Computed values

Co3Si (P63/mmc, No. 194), non-spin-polarized; DFT-PBEsol; density of states within about 0.2 eV of the Fermi level: 1.073 states/eV per atom; energy relative to the ferromagnetic start: -17.68 meV per Co atom
BaPbZr2O6 (Pmm2, No. 25), +1% [010] uniaxial strain; DFT (LDA); computed band gap: 3.2 eV
InGaO3 (R32, No. 155), (0001)-plane biaxial strain: -1%; DFT-PBEsol; volume: 11 Å³ per atom [experiment: unstrained InGaO3 (P63/mmc): volume 11.42 Å³/atom (diffraction)]
MoReS4 (P-6m2, No. 187), pressure: 4 GPa; rev-vdW-DF2; computed band gap: 0.0 eV
CuAu-type InGaAs2, (001)-plane biaxial strain: +0.8%; DFT (LDA); lowest optical phonon at the zone centre (negative if imaginary): 56.73 cm⁻¹
LaYAl2O6 (R32, No. 155), (0001)-plane biaxial strain: +1.2%; DFT (LDA); computed band gap: 4.4 eV
PtPdGeSi (Pmn21, No. 31), [001] axis strained by +2%, remaining dimensions unchanged; DFT-PBEsol; density of states within about 0.2 eV of the Fermi level: 0.275 states/eV per atom; energy relative to the unstrained cell: 4.469 meV/atom; uniaxial stress, positive in tension: 4.549 GPa
PdNi6 (Immm, No. 71), (010)-plane biaxial strain: +1.6%; DFT-PBE; net magnetic moment: 0.6 μB per atom